Simulation summary

1. NiPd [P-6m2]: revTPSS volume 12.8 Å³/atom
2. orthorhombic SrSnO3 (strontium stannate) [Imma], +0.8% uniaxial strain along [100]: rigid-ion Morse (force field) volume 13.4 Å³/atom; vs measured: unstrained SrSnO3 (Pnma): volume = 13.07 Å³/atom (diffraction)
3. tetragonal NaCuSe [P4/nmm]: DFT (PBEsol) volume 18.4 Å³/atom; vs measured: volume = 19.11 Å³/atom (diffraction)
4. ScIn2AlO6 [R3], R3 order with 42% unlike pairs: SevenNet-l3i5+D3(BJ) (machine-learned potential) volume 11.5 Å³/atom